DFT results

Compound; Symmetry; Method; Volume [Å³ per atom]; lab value
germanium-IV; -; PBEsol; 21.0; Ge (Fd-3m): volume 22.63 Å³/atom (diffraction)
Al1 Ga3 In1 N8 Y3; Pm, no. 6; PET-MAD-S 1.6+D3(BJ) (machine-learned potential); 14.1; -
Li2CuAlAs2; R3m; PBEsol; 16.7; -
ordered Cd0.2Hg0.2Zn0.6S; R3m, no. 160; PBEsol; 21.5; -
ordered In0.2Ga0.8N; C2/m, no. 12; MACE-MPA-0+D3(BJ) (machine-learned potential); 10.1; -
NaReO4; I41/a; PET-OMAD-S (machine-learned potential); 14.0; -
Sr1 Te3 Ti1; P6_3/mmc, no. 194; PBE; 31.1; -
WMoGeSi3; P4mm; PBEsol; 13.7; -